Calculated properties

Ba3Pd2Ge4, slab model of the (110) surface, film thickness ~8 Å, plane indexed on the ordered lattice, Pt replacing the outermost Pd atoms; r²SCAN; workfunction 3.16 eV
PtPd4Bi(010) slab (C2/m), 8.5 Å thin film; HSE; density of states within about 0.2 eV of the Fermi energy 0.433 states/eV per atom
Ag2AlTe3(010) slab (Cc), 6.6 Å thin film; HISS; workfunction 6.19 eV
Y3AlSe2, slab model of the (001) surface, film thickness ~13 Å, plane indexed on the ordered lattice, Lu replacing the outermost Y atoms; HSE12s; workfunction 2.83 eV
BaGa(100) slab (I4/mmm), 3.7 Å thin film; GGA-PBEsol; workfunction 3.46 eV
Ca2Rh3Zn (R-3m), neutral v_Ca, simulation box of 24 atoms; r²SCAN; density of states within about 0.4 eV of the Fermi energy 0.919 states/eV per atom
Ca2Pt3PdSi4 (C222), Ge_Si (site 2 of 3), on 1 of 12 sublattice sites; GGA-PBEsol; density of states within about 0.4 eV of the Fermi energy 0.448 states/eV per atom
TiTaIr2 (P4/mmm), (110) surface, 8.2 Å film; HISS; theoretical E_g 0.00 eV
rock-salt lanthanum monotelluride; BEEF-vdW; mean atomic volume 34.7 Å^3/atom; vs experiment: volume 33.22 Å³/atom (diffraction)
Ba2ZnO3 (C2/c), Ru_Zn, on 1 of 4 sublattice sites; GGA-PBEsol; theoretical energy of the lowest unoccupied state relative to the highest occupied state 0.237 eV
Rb2ThPbS4 (P2/m), neutral Pb_Th, supercell size: 32 atoms, reference: pure elements; LDA (remark: doubtful: it includes the strain energy of another functional's geometry); formation enthalpy 6.38 eV
Ba2PtSi (Amm2), Ge_Si, on 1 of 8 sublattice sites; r2SCAN+SOC; density of states within about 0.4 eV of the Fermi energy 0.576 states/eV per atom
MnFe5Ni6 (P4/mmm); GGA-PBEsol; elastic stiffness coefficient c13 159.5 GPa; elastic stiffness coefficient c33 347.2 GPa; elastic stiffness coefficient c44 150.5 GPa; maximum site-projected spin moment 2.562 μB; Poisson's ratio (Hill) 0.275
Pd3NiSe8 (C2/m), sheet, 1 layer; HSE06+D3(BJ); electron affinity (EA) 4.77 eV
PtNi4Cu4(100) slab (I4/mmm), 7.6 Å thin film; GGA-PBEsol; workfunction 4.51 eV
BiSb3Te6(100) slab (Imm2), 6.5 Å thin film; HISS (remark: doubtful: it includes the strain energy of another functional's geometry); E_surf 0.16 J/m^2
K2TiNbO6 (P4mm), neutral O vacancy (site 4 of 4), 30-atom cell, from the pure elements; r²SCAN (remark: doubtful); formation enthalpy -0.21 eV
LiAgAl2Se4 (I-4), neutral v_Se, supercell size: 32 atoms, reference: pure elements; AM05 (remark: doubtful: it includes the strain energy of another functional's geometry); formation enthalpy 3.11 eV
Ga5Al3P6As2 (Cm), Pb_Al (next to 3 As and 1 P), on 1 of 6 sublattice sites; LDA; theoretical widest gap in the density of states around E_F 0.623 eV; theoretical energy of the lowest unoccupied state relative to the highest occupied state 0.000 eV
Ca2Au3InAl4 (P-4m2), Cd substituting for In, 1 in 4; OFR2; density of states within about 0.4 eV of the Fermi energy 0.414 states/eV per atom
CaAu6Ge2 (P4/mmm), Zn_Au (12-fold site), on 1 of 24 sublattice sites; r²SCAN; density of states within about 0.4 eV of the Fermi energy 0.295 states/eV per atom
MgYPd (P-62m); mTASK; density of states within about 0.4 eV of the Fermi energy 0.652 states/eV per atom
Mg2InBi (P4/mmm), Pb substituting for Bi, 1 in 8; GGA-PBEsol; density of states within about 0.4 eV of the Fermi energy 0.390 states/eV per atom
Y3C (R-3m); r2SCAN+SOC; mean atomic volume 25.8 Å^3/atom
Pd5Sn2(110) slab (Ibam), 11.5 Å thin film; r2SCAN+D3(BJ)-ATM; density of states within about 0.2 eV of the Fermi energy 0.430 states/eV per atom
CoRhAs2 (P21/m), (010) surface, 7.0 Å film; GGA-PBEsol (remark: doubtful); density of states within about 0.2 eV of the Fermi energy 0.630 states/eV per atom
In2Al2PSb3 (P1); TASK; theoretical widest gap in the density of states around E_F 1.101 eV; theoretical energy of the lowest unoccupied state relative to the highest occupied state 1.101 eV
KInTe2 (I4/mcm); r²SCAN; K_0 19 GPa
MnFe2Si (Fm-3m), Zn_Mn, on 1 of 8 sublattice sites; PBEsol+DMFT; maximum long-time d-shell magnetic moment in the paramagnetic phase 2.758 μB; instantaneous d-shell moment (maximum over sites) 3.079 μB
RuRh2Pt6(010) slab (C2/m), 7.7 Å thin film; GGA-PBEsol; E_surf 2.49 J/m^2
NbMoCo4 (P-3m1), (10-10) surface, 8.1 Å film; SevenNet-0 (machine-learned potential); E_surf 2.23 J/m^2
Cd3NiAu2 (P4/mmm); PET-OMat-S (machine-learned potential); mean atomic volume 18.0 Å^3/atom